First-principles data

compound; space group; system; theory; remark; cell volume per atom [Å^3/atom]; measured
Ca1 O6 Si1 Te1; P-6c2, hexagonal; -; MACE-MPA-0 (machine-learned potential); -; 12; -
ordered Ge2.5Sn1.5C3; Cm, monoclinic; -; HISS; -; 16; -
Cu1 In1 Se4 Si1; I-4, tetragonal; -; DFT (PBEsol); -; 24; -
L12 Pt3Fe; Pm-3m, cubic; -; EAM (force field); -; 14; volume 14.42 Å³/atom (diffraction)
BF2; P21/c; at 4 GPa; PET-OMAD-S+D3(BJ) (machine-learned potential); -; 11; BF2 (P21/c) at ambient pressure: volume 14.07 Å³/atom (diffraction)
Ag2HgGeTeSSe2; P1; -; HSE06 hybrid DFT; -; 27; -
S1 Se1 Ti1; Pnma, orthorhombic; -; PET-OMAD-S (machine-learned potential); -; 20; -
C1 Cd1 N2; R-3m, rhombohedral; +1.5% [11-20] uniaxial strain; BLYP; -; 14; unstrained C1 Cd1 N2 (R-3m): volume 13.10 Å³/atom (diffraction)
ordered Cd0.4Zn0.6S0.2Te0.8; R3m, rhombohedral; -; r2SCAN meta-GGA; -; 29; -
Nb1 Se1; P-6m2, hexagonal; -; HSE06 hybrid DFT; -; 17; -
Ag1 Bi1 Ca1; P63mc, hexagonal; -; PET-OMat-S (machine-learned potential); -; 27; -
As1 B4 P2 Sb1; P-4m2, tetragonal; -; TPSS; -; 14; -
ordered AgIn0.5Al0.5TeSe; P1, triclinic; -; DFT (PBEsol); -; 28; -
B4 MgSe; -; -; DFT (PBEsol); -; 26; -
CaMg3; Fm-3m; -; SCAN; -; 26; -
MgHgS2; Pmc21; -; DFT (PBEsol); -; 24; -
Li2RhO2F; P-3m1; -; DFT (PBEsol); -; 9; -
ordered InSe0.5S0.5; Cm, monoclinic; -; PET-OMat-S+D3(BJ) (machine-learned potential); doubtful: it relaxed to a cell whose proportions differ from the given one's by over 8%; 24; -
AlIrZn2; I-4m2; -; r2SCAN-L; -; 14; -
As1 Ga1 N2 Sb2; P3m1, trigonal; -; SCAN; -; 19; -
Ag1 Cl6 Lu1 Rb2; Fm-3m, cubic; -; SCAN0; -; 29; -
CuNbO3; R-3; -; r2SCAN meta-GGA; -; 11; CuNbO3 (C2/m): volume 13.54 Å³/atom (diffraction)
ordered ScAgAl0.5Ga0.5; Amm2, orthorhombic; -; r2SCAN+rVV10; -; 18; -
ordered ZrS0.5SeTe0.5; Cm, monoclinic; -0.5% [010] uniaxial strain; r2SCAN+D3(BJ); -; 27; -